Crystal, Symmetry, Case, Functional, Remark, Average volume per atom [Å³/atom], experiment
RbAgGeF₆, "P3m1, No. 156", -, vdW-DF, doubtful: it relaxed to a cell whose proportions differ from the given one's by over 8%, 16.3, -
Ta₂NbCN₂, "Cm, No. 8", -, PBE, -, 11.8, -
Fe₃CoPt₄Ni₄, "Pmm2, No. 25", uniaxially strained by +2% along [100], PET-OMat-S (machine-learned potential), -, 12.9, -
LiCoO₂, "P4/mmm, No. 123", -, PBEsol, -, 7.8, LiCoO2 (R-3m): volume = 8.06 Å³/atom (diffraction)
La₄Y₂O₉, "C2/m, No. 12", at 10 GPa, PBEsol, -, 14.0, -
Pb2Si3Ge5, I-4m2, -, r2SCAN, -, 25.0, -
Ba2AuSbSe4, Pmmm, -, r2SCAN, -, 31.7, -
CoPt2NiAl4, I4mm, -1% biaxial strain in the (001) plane, PBEsol, -, 13.0, -